Compound; Symmetry; Case; Theory; Remark; Ionization energy [eV]; experiment
AgAuAl2O4; P-6m2; (11-20) surface, 5.8 Å film; HSE12s; -; 5.1; -
CaPb2Br6; -; neutral Br vacancy (next to 1 Ca and 2 Pb) in a sheet, 27-atom cell; HSE06; doubtful; 5.2; -
MgAg2SiTe4; I-42m; (100) surface, 6.3 Å film; HSE06; doubtful: the cells may differ in a second way, such as a distortion that only some of them made, so their differences needn't come from the stated change; 5.9; -
Rb2H2Te; C2/c; (0 1 0) surface, 5.9 Å film; HSE06; -; 3.7; -
CsTlCu2Cl4; I222; (0 1 0) surface, 4.0 Å film; LDA; -; 5.6; -
Cu2SnS3; Cmc2_1; (1 0 0) surface, 17.0 Å film; HSE06; -; 5.5; Cu2SnS3 (Cc): ionisation energy = 5.18 eV (powder, photoemission yield spectroscopy)
BiInO3; R3c; (11-20) surface, 8.8 Å film; HISS+SOC; -; 7.3; -
ordered Hf0.5Zr0.5SSe; -; Te_S defect (next to 2 Hf and 1 Zr) in a sheet, 1 in 12; HISS+SOC; doubtful; 6.5; -
K2CuCoH6; -; film with its surfaces parallel to the (11-20) planes, about 11 Å thick (on the ordered crystal's own axes), with Br for the outermost H; HSE06; -; 6.5; -
Na3Ba3As2Bi; P-62m; (10-10) surface, 21.2 Å film; r2SCAN; -; 2.2; -
ScCuOS; P4/nmm; (101) surface, 13.2 Å film; r2SCAN; doubtful: the cells may differ in a second way, such as a distortion that only some of them made, so their differences needn't come from the stated change; 4.5; -
BaCa2Br6; P-31m; (11-20) surface, 11.0 Å film; HSE06; -; 7.8; -
RbHgSbSe3; P21/c; (001) surface, 8.4 Å film; PBEsol; -; 4.4; -
Pb2CdSnTe4; R3m; (11-20) surface, 8.9 Å film; PBEsol; -; 4.6; -
Be3ZnO4; I-42m; (1 0 0) surface, 8.0 Å film; r2SCAN+D3(BJ)-ATM; -; 7.0; -
ordered CdS0.2Se0.8; I-4m2; (1 0 0) surface, 4.3 Å film; r2SCAN; -; 6.0; -
YMoN3; P2_1/m; (0 1 0) surface, 3.6 Å film; LDA; -; 4.4; -
LiBa2AlS4; P2_1/m; (1 0 0) surface, 13.7 Å film; HSE06; -; 5.9; -
KRhF6; -; film with its surfaces parallel to the (11-20) planes, about 8 Å thick; r2SCAN; -; 8.2; -
Pt3PdS8; R-3m; ultrathin sheet, 2 layers; HLE17; -; 7.6; -
MgBiS2Br; C2/m; (1 0 0) surface, 12.6 Å film; rMS-RPBEl; -; 5.3; -
ordered Hg0.5Zn0.5S; R3m; (11-20) surface, 7.9 Å film; r2SCAN; -; 6.1; -
As5P; Aem2; ultrathin sheet, 2 layers; rev-vdW-DF2; doubtful; 4.4; -
ZrP2O6F2; -; Cl_F defect in a sheet, 1 in 6; PBEsol; doubtful; 7.8; -
wurtzite CdTe; P6_3mc; (10-10) surface, 11.9 Å film; PBE0@PBE; -; 6.1; CdTe (phase not stated): ionisation energy = 5.78 eV (photothreshold)
ScGeBiTe4; -; ultrathin sheet; PBEsol; doubtful; 5.7; -
ordered LaPtSb0.5P0.5; P3m1; (11-20) surface, 8.8 Å film; r2SCAN; -; 3.9; -
Sr2Sc2O5; C2/m; (0 1 0) surface, 4.1 Å film; BLYP; -; 3.7; -
KO3I; P2_1/m; (1 0 0) surface, 8.3 Å film; PBEsol; -; 6.3; -
NiS2; P2_1/c; ultrathin sheet, 2 layers; vdW-DF3-opt2; -; 5.2; -
Al2BAs3; Imm2; (010) surface, 5.7 Å film; r2SCAN; -; 4.7; -
N2S3Cl2; -; As_S defect (site 3 of 3) in a sheet, 1 in 15; PBEsol; doubtful; 5.5; -